{"compound": "CsIO3 (cesium iodate)", "space_group": "R3m", "method": "GGA-PBEsol", "mean electronic relative permittivity": 3.699, "long-wavelength refractive index (mean over directions)": 1.923, "birefringence (extraordinary less ordinary index)": -0.133}
{"compound": "Ca2In2S5", "space_group": "P-3m1", "system": "under biaxial strain of +0.8% in the (0001) plane", "method": "rVV10", "energy relative to the unstrained cell [meV/atom]": 0.896, "mean in-plane stress, positive in tension [GPa]": 0.693}
{"compound": "ordered CuScS0.5Te1.5", "space_group": "C2", "system": "under biaxial strain of +1% in the (100) plane", "method": "r²SCANh+SOC", "volume [Å³ per atom]": 23.7}
{"compound": "scheelite-type YVO4", "space_group": "I41/a", "system": "-2% uniaxial strain along [001]", "method": "r²SCAN", "static dielectric constant": 15.5, "experiment": "unstrained YVO4 (I41/amd): static permittivity = 9.9 (polycrystal, microwave dielectric measurement)"}
{"compound": "CaSnSb2O8", "space_group": "Cmmm", "method": "HSE", "theoretical band gap [eV]": 2.65}
{"compound": "Mg6ZnO7", "space_group": "R-3m", "method": "r²SCAN", "volume [Å³ per atom]": 9.3}
{"compound": "MnP-type nickel germanide", "system": "(010) plane strained biaxially by +1.6%, remaining dimensions unchanged", "method": "r²SCAN", "lowest optical phonon at the zone centre (negative if imaginary) [cm⁻¹]": 102.2}
{"compound": "Nb2FePtSn2", "space_group": "I-42d", "system": "(100) plane strained biaxially by +3%, remaining dimensions unchanged", "method": "PET-OMat-S (machine-learned potential)", "lowest optical phonon at the zone centre (negative if imaginary) [cm⁻¹]": 78.73}
{"compound": "NaSr2InI2Br4", "space_group": "P1", "method": "GGA-PBEsol", "lowest optical phonon at the zone centre (negative if imaginary) [cm⁻¹]": 29.46, "mean electronic relative permittivity": 3.577, "long-wavelength refractive index (mean over directions)": 1.891}
{"compound": "ZnInGaTe2S2", "space_group": "P1", "method": "MACE-MPA-0 (machine-learned potential)", "bulk modulus [GPa]": 35}
{"compound": "BiSeBr", "space_group": "P63mc", "method": "vdW-DF3-opt1", "theoretical band gap [eV]": 1.19, "experiment": "BiSeBr (Pnma): optical gap = 1.5 eV (light polarised E parallel to c)"}
{"compound": "CuAl4", "space_group": "R-3m", "method": "GGA-PBEsol", "remark": "without LO-TO splitting", "highest zone-center phonon frequency [cm⁻¹]": 312}
{"compound": "Cs2SbOF5", "space_group": "I4mm", "method": "r²SCAN", "remark": "doubtful", "hole mass (harmonic mean over directions) [m_e]": 3.439}
{"compound": "ordered AgIn2.5Al0.5", "space_group": "I4/mmm", "method": "r²SCAN+SOC", "density of states within about 0.2 eV of the Fermi level [states/eV per atom]": 0.442}
{"compound": "cinnabar (HgS)", "space_group": "P3221", "system": "-4.5% biaxial strain in the (10-10) plane", "method": "DD-r²SCANH", "theoretical band gap [eV]": 2.02, "experiment": "unstrained HgS (red HgS, P3121): band gap = 2.1 eV"}
{"compound": "TaRhAl", "space_group": "Imma", "method": "HSE", "formation energy [eV per atom]": -0.70}
{"compound": "Mg2AlSn", "space_group": "I4/mmm", "method": "HSE", "theoretical band gap [eV]": 0.00}
{"compound": "ordered Hf0.5Zr0.5VSn", "space_group": "Cmcm", "method": "r²SCAN", "density [g/cm³]": 8.703, "mean distance to the nearest neighbour [Å]": 2.793, "lattice constant a [Å]": 5.558, "lattice constant b [Å]": 15.04, "lattice constant c [Å]": 5.558, "mean distance from Hf to its 5 nearest neighbours [Å]": 2.880}
{"compound": "Ta3B4", "space_group": "Immm", "method": "vdW-DF-cx", "volume [Å³ per atom]": 10.3, "experiment": "volume = 10.30 Å³/atom (diffraction)"}
{"compound": "BaAgSiGe2", "space_group": "I4mm", "method": "GGA-PBEsol", "bulk modulus [GPa]": 70}
{"compound": "CaPdAuZn", "space_group": "R3m", "method": "GGA-PBEsol", "resistivity at 300 K [μΩ cm]": 9.6}
{"compound": "Sc3Pd2Cu", "space_group": "P4/mmm", "method": "GGA-PBEsol", "remark": "without LO-TO splitting", "highest zone-center phonon frequency [cm⁻¹]": 260}
{"compound": "ordered Hf0.5Zr0.5GeO4", "space_group": "I-4m2", "method": "LDA", "mean electron effective mass [electron masses]": 0.50}
{"compound": "Mg3Y6Cu2Ni", "space_group": "Cmmm", "system": "under biaxial strain of +0.5% in the (010) plane", "method": "PET-OMat-S (machine-learned potential)", "volume [Å³ per atom]": 24.0}